{"formula": "4H-SnS2", "case": "(0001) in-plane biaxial strain of +1.6%", "xc": "PBE+D3(BJ)", "frequency of the lowest Γ-point optical mode (negative values denote imaginary frequencies) [cm⁻¹]": 30.04, "direction-averaged optical dielectric constant": 8.162, "experimental value": "unstrained SnS2 (P-3m1): electronic permittivity = 5.7 (along c)"}
{"formula": "BaSrRuTiO6", "sg": "F-43m", "xc": "MACE-MPA-0 (machine-learned potential)", "frequency of the lowest Γ-point optical mode (negative values denote imaginary frequencies) [cm⁻¹]": 79.39}
{"formula": "rock-salt ZnO", "sg": "Fm-3m", "case": "(001) in-plane biaxial strain of +1.6%", "xc": "PBEsol", "frequency of the lowest Γ-point optical mode (negative values denote imaginary frequencies) [cm⁻¹]": 176.8, "direction-averaged optical dielectric constant": 5.474, "mean long-wavelength refractive index": 2.340, "birefringence Δn (ne − no)": -0.003, "experimental value": "unstrained ZnO (wurtzite, P63mc): electronic permittivity = 3.75; unstrained ZnO (zincite, P63mc): refractive index = 2.013 (at 589 nm), size of the birefringence = 0.016 (at 589 nm, uniaxial positive)"}
{"formula": "Nb2GeO6", "sg": "P-3m1", "xc": "SevenNet-0 (machine-learned potential)", "frequency of the lowest Γ-point optical mode (negative values denote imaginary frequencies) [cm⁻¹]": -210.9}
{"formula": "CuPt-ordered AlInP2", "case": "(0001) in-plane biaxial strain of -1.5%", "xc": "PBE", "frequency of the lowest Γ-point optical mode (negative values denote imaginary frequencies) [cm⁻¹]": 76.72}
{"formula": "löllingite-type RuAs2", "xc": "RPBE", "frequency of the lowest Γ-point optical mode (negative values denote imaginary frequencies) [cm⁻¹]": 123.7}
{"formula": "CuAuI2", "sg": "P3m1", "xc": "PBE", "frequency of the lowest Γ-point optical mode (negative values denote imaginary frequencies) [cm⁻¹]": 17.71}
{"formula": "MgNa4Te2Cl2", "sg": "I4/mmm", "xc": "PBE", "remark": "doubtful", "frequency of the lowest Γ-point optical mode (negative values denote imaginary frequencies) [cm⁻¹]": 10.82}
{"formula": "FePtNi6", "sg": "P4/mmm", "xc": "PET-OMat-S (machine-learned potential)", "frequency of the lowest Γ-point optical mode (negative values denote imaginary frequencies) [cm⁻¹]": 115.7}
{"formula": "NiSi2", "sg": "Fm-3m", "case": "P = 1.5 GPa", "xc": "GFN1-xTB (tight binding)", "frequency of the lowest Γ-point optical mode (negative values denote imaginary frequencies) [cm⁻¹]": 184.2}
{"formula": "GaScN2", "sg": "R-3m", "case": "lattice parameters set to ScAlN2 values", "xc": "PET-OMAD-S (machine-learned potential)", "frequency of the lowest Γ-point optical mode (negative values denote imaginary frequencies) [cm⁻¹]": 165.7}
{"formula": "CoLuTeSe", "sg": "P3m1", "xc": "PET-OMat-S (machine-learned potential)", "remark": "doubtful: it relaxed to a cell whose proportions differ from the given one's by over 8%", "frequency of the lowest Γ-point optical mode (negative values denote imaginary frequencies) [cm⁻¹]": 70.00}
{"formula": "Al2PSb", "sg": "P3m1", "xc": "optB88-vdW", "frequency of the lowest Γ-point optical mode (negative values denote imaginary frequencies) [cm⁻¹]": 68.39}
{"formula": "CoFeLu2C2", "sg": "Pmmm", "xc": "PBEsol", "frequency of the lowest Γ-point optical mode (negative values denote imaginary frequencies) [cm⁻¹]": 100.1}
{"formula": "antiperovskite Sr3NSb", "sg": "Pm-3m", "xc": "LDA", "frequency of the lowest Γ-point optical mode (negative values denote imaginary frequencies) [cm⁻¹]": 79.99}
{"formula": "Ti2Ta2NbIr5", "sg": "P4/mmm", "xc": "SevenNet-0 (machine-learned potential)", "frequency of the lowest Γ-point optical mode (negative values denote imaginary frequencies) [cm⁻¹]": 30.71}